Task: estimate the r2SCAN+D3(BJ) result for hafnium tin sulfide (HfSn2S6) (No. 12).
Answer: electron effective mass m* 0.77 m0

Q: What does DFT-LDA give for ordered Hg0.5Cd0.5Se0.5Te0.5 (No. 160) (keeping the HgZnSeTe lattice) (remark: without LO-TO splitting)?
A: The highest optical phonon frequency at Γ is 219 cm^-1.

Q: What does DFT-LDA give for cubic Laves phase ScNi2 (at 5 GPa)?
A: The computed band-gap energy is 0.00 eV.

Q: What does DFT-LDA give for CsCl-type CoSi (Pm-3m)?
A: The volume is 10.2 Å³ per atom.

Task: estimate the WC result for AgCuZnSiSe4 (No. 82).
Answer: computed min. direct gap 0.234 eV

Task: estimate the BLYP+SOC result for Ru2MoNiAl4 intermetallic (No. 99).
Answer: computed band-gap energy 0.00 eV

Task: estimate the optB86b-vdW result for UNi2B2C (No. 139).
Answer: volume 10.6 Å³ per atom

Q: What does WC give for ordered Rb1.5KLi0.5P (No. 166)?
A: The electron effective mass m* is 0.16 m0.

Task: estimate the AM05 result for ordered Sn0.5Si0.5As (No. 122).
Answer: DOS within ~0.2 eV of EF 0.122 states/eV per atom

Q: What does HSE06@PBE give for wurtzite LiBr (P63mc) (at 1.5 GPa)?
A: The computed band-gap energy is 6.23 eV.
As measured, LiBr (NaCl structure, Fm-3m) at ambient pressure has a band gap of 7.6 eV.

Q: What does r2SCAN meta-GGA give for La4Au3Cu intermetallic (No. 25)?
A: The DOS within ~0.2 eV of EF is 0.716 states/eV per atom.

Q: What does PET-OMat-S (machine-learned potential) give for chromium nickel gallium carbide (Cr4NiGaC2) (No. 187)?
A: The volume is 10.7 Å³ per atom.

Task: estimate the GAM result for lanthanum nickel gallium oxide (La2NiGaO6) (No. 12) (AFM, alternating (110) planes) (remark: doubtful: it includes the strain energy of another functional's geometry).
Answer: ΔE relative to the ferromagnetic (FM) start -0.69 meV per Ni atom

Task: estimate the r2SCAN+D4 result for HgI (F-43m) (at 0.5 GPa).
Answer: volume 45.1 Å³ per atom
In the lab, HgI (I4/mmm) at ambient pressure shows a volume of 34.92 Å³/atom (150 K, diffraction).

Q: What does PET-OMat-S (machine-learned potential) give for ordered Zr0.5Ti1.5CSe (No. 156)?
A: The elastic constant C44 is 125.5 GPa, the ν_VRH is 0.206, the polycrystalline longitudinal elastic wave velocity vl is 7.071 km/s, the speed of sound (shear waves, polycrystal) is 4.301 km/s and the Debye temperature (elastic) is 583.0 K.

Task: estimate the r2SCAN meta-GGA result for Ti4FeCo3 intermetallic (No. 139) (I4/mmm chemical order, 42% hetero-pairs).
Answer: magnetic moment 0.35 Bohr magnetons per atom

Task: estimate the SCAN result for Sn3Pb3Se5Te (No. 99) (remark: doubtful: it includes the strain energy of another functional's geometry).
Answer: E_f -0.44 eV per atom

Task: estimate the MACE-MPA-0+D3(BJ) (machine-learned potential) result for CsMg4SbP2 (No. 123).
Answer: elastic constant C44 15.64 GPa, ν_VRH 0.219, polycrystalline longitudinal elastic wave velocity vl 4.149 km/s, speed of sound (shear waves, polycrystal) 2.490 km/s and Debye temperature (elastic) 274.4 K

Task: estimate the r2SCAN meta-GGA result for Rb2AuI3Br2 (P-1).
Answer: D_calc 4.556 g/cm3, average nearest-neighbor distance 2.927 Å, cell length a 6.947 Å, lattice constant b 7.379 Å, cell parameter along the c axis 7.785 Å and Rb-site bond length averaged over the 8 nearest neighbours 3.728 Å

Q: What does r2SCAN+D3(BJ) give for C5H5Br2N (No. 29) (at 6 GPa)?
A: The maximum distance from N to its first-shell neighbors is 1.059 Å and the volumetric change is -20.21 %.

Q: What does WC give for Cs4BeAsP (R3m)?
A: The computed band-gap energy is 1.07 eV.

Task: estimate the r2SCAN meta-GGA result for Ag2ZnSiO4 (No. 7) (ε_biax = +1.6% in the (001) plane).
Answer: strain energy per atom 2.102 meV per atom and average in-plane normal stress (+ tensile, − compressive) 1.782 GPa

Q: What does r2SCAN meta-GGA give for cadmium silver zinc phosphide (Cd3Ag2Zn2P4) (No. 164)?
A: The DOS within ~0.4 eV of EF is 0.214 states/eV per atom.

Task: estimate the PET-OMAD-S (machine-learned potential) result for ZnWS4 (P2/c).
Answer: Hill shear modulus 12.52 GPa, isotropic Young's modulus in the Voigt–Reuss–Hill (VRH) scheme 31.92 GPa, ν_VRH 0.275, polycrystalline longitudinal elastic wave velocity vl 2.838 km/s, speed of sound (shear waves, polycrystal) 1.580 km/s and Debye temperature (elastic) 190.4 K

Task: estimate the GGA-PBEsol result for CuGaTeS (No. 9) (ε_biax = +1% in the (001) plane).
Answer: computed min. direct gap 0.509 eV

Q: What does DFT-LDA give for Hg2Cd4S3Se3 (P3m1) (+0.8% biaxial strain in the (0001) plane)?
A: The computed band-gap energy is 0.00 eV.

Task: estimate the PET-OMAD-S (machine-learned potential) result for Au2ZnGa3 intermetallic (No. 132).
Answer: K0 86 GPa

Q: What does AM05 give for gamma′-Ni3Al (uniaxially strained by +1.6% along [111]) (remark: doubtful: the smearing may have much effect on the result)?
A: The DOS within ~0.2 eV of EF is 1.183 states/eV per atom.

Task: estimate the HSE06 hybrid DFT result for silver chromium oxide (Ag2CrO2) (No. 164) (parallel spin configuration).
Answer: magnetic moment 0.54 Bohr magnetons per atom

Q: What does rSCAN give for Al6N5As (No. 146) (ε_biax = -1% in the (0001) plane)?
A: The computed band-gap energy is 2.85 eV.

Task: estimate the GGA-PBEsol result for Mo2Ag3Co3 intermetallic (No. 38) (+3% axial strain along [010] at fixed cross-section).
Answer: magnetic moment 0.04 Bohr magnetons per atom

Q: What does HSE06 hybrid DFT give for Al2BN2As (No. 156) (keeping the Al2BN2P lattice)?
A: The computed band-gap energy is 0.00 eV.